Benchmark for Li2TiF6 (P42/mnm)

Lattice constant a. Measurements give 4.63 Å (diffraction). Calculations give 4.719 Å with DFT-PBE, 4.623 Å with DFT (r2SCAN), 4.635 Å with DFT-PBEsol and 4.652 Å with hybrid DFT (HSE06).

Volume. Measurements give 10.64 Å³/atom (diffraction). Calculations give 11.12 Å³/atom with PET-OMat-S (machine-learned potential), 10.54 Å³/atom with DFT (r2SCAN), 9.925 Å³/atom with DFT (LDA), 10.35 Å³/atom with r2SCAN0, 10.6 Å³/atom with the RPA on the volume (on PBEsol's orbitals), 10.41 Å³/atom with r2SCAN+D3(BJ)-ATM, 11.22 Å³/atom with SevenNet-l3i5 (machine-learned potential), 10.55 Å³/atom with r2SCAN+U, 10.63 Å³/atom with DFT-PBEsol, 10.35 Å³/atom with r2SCAN+rVV10, 11.2 Å³/atom with DFT-PBE, 10.71 Å³/atom with PET-OMat-S+D3(BJ) (machine-learned potential), 10.52 Å³/atom with PET-MAD-S 1.6 (machine-learned potential) and 10.79 Å³/atom with hybrid DFT (HSE06).

Lattice constant c. Measurements give 8.935 Å (diffraction). Calculations give 9.059 Å with DFT-PBE, 8.876 Å with DFT (r2SCAN), 8.946 Å with hybrid DFT (HSE06) and 8.909 Å with DFT-PBEsol.